CdMg4SeTe4 [R-3m] / PBEsol / volume 25.0 Å3/atom
As2 Fe1 Ni2 O8 [Cmce, no. 64] / PBE+U / largest local spin magnetic moment μ$_{spin}$ 3.750 μ_B
titanium orthosilicate [F$\bar{4}$3m, no. 216] / PET-OMat-S (machine-learned potential) / bulk modulus 112 GPa
Pt1 S4 Sn1 [P3m1, no. 156], +1.6% biaxial strain in the (0001) plane, other dimensions held / WC / electron band mass 0.54 m0
Pb1 Se4 W1 [P2/m, no. 10] / MACE-MPA-0 (machine-learned potential) (remark: doubtful: it includes the strain energy of another functional's geometry) / E$_{form}$ -0.18 eV per atom
indium monotelluride, nanosheet, on the lattice of InSe / PBE+D3(BJ) / calculated VBM–CBM gap 1.11 eV
BaNiAlF7 [C2/c] / PBE+U / largest local spin magnetic moment μ$_{spin}$ 1.840 μ_B
B1 Li1 Pt3 [P6/mmm, no. 191] / PBEsol / mass density 14.18 g/cm³ / mean nearest-neighbor separation 2.250 Å / lattice parameter a 5.450 Å / lattice parameter c 5.490 Å / mean radius of the first coordination shell around the lithium site 3.032 Å
Co2 Ni1 Si3 Ti3 [Amm2, no. 38], +1.5% uniaxial strain along [100] / PBEsol / D(E) averaged from about 0.2 eV below to about 0.2 eV above E$_F$ 0.732 states/eV per atom / strain energy 1.701 meV atom⁻¹ / uniaxial tensile stress (negative in compression) 3.164 GPa
Al1 Ga2 P3 [I$\bar{4}$m2, no. 119], +1.5% biaxial strain in the (001) plane, other dimensions held / PBE / calculated VBM–CBM gap 1.54 eV
rutile germanium dioxide, +0.5% biaxial strain in the (001) plane / PBE / lattice parameter a 4.509 Å / lattice parameter c 2.899 Å / mass density 5.896 g/cm³ / mean nearest-neighbor separation 1.900 Å / minimum first-shell distance around Ge 1.900 Å / maximum first-shell bond length around germanium 1.961 Å; vs measured: unstrained GeO2 (rutile, P42/mnm): a = 4.39, c = 2.86 Å; unstrained GeO2 (tetragonal, P42/mnm): density 6.239 g/cm³ (298 K)
Pb2 S3 Sn1 [Immm, no. 71], +1.5% biaxial strain in the (001) plane / PET-MAD-S 1.6 (machine-learned potential) / softest optical mode frequency at q = 0 (negative if unstable) -126.7 cm-1
K1 La1 O6 Ti2 [Amm2, no. 38] / HSE06 / calculated smallest valence-to-conduction band gap at the same k-point 3.922 eV
C3 Ti2 Zr1 [I4/mmm, no. 139], on the lattice of Ti2VC3 / SCAN / D(E) averaged from about 0.2 eV below to about 0.2 eV above E$_F$ 0.109 states/eV per atom
beta-sodium disulfide, +0.5% uniaxial strain along [0001] / PBE+D3(BJ) / volume 21.4 Å3/atom; vs measured: unstrained NaS (R-3m): volume 26.23 Å³/atom (diffraction)
As1 Na1 [P4/mmm, no. 123] / PBEsol / softest optical mode frequency at q = 0 (negative if unstable) 136.6 cm-1